Calculated properties

## ZrSiO4 (space group F-43m)
DFT-PBE results
atomic volume: 23.7 Å³ per atom
measured: ZrSiO4 (I41/amd): volume = 10.91 Å³/atom (diffraction)

## InCuO (space group C2/m)
SevenNet-0 (machine-learned potential) results
atomic volume: 17.0 Å³ per atom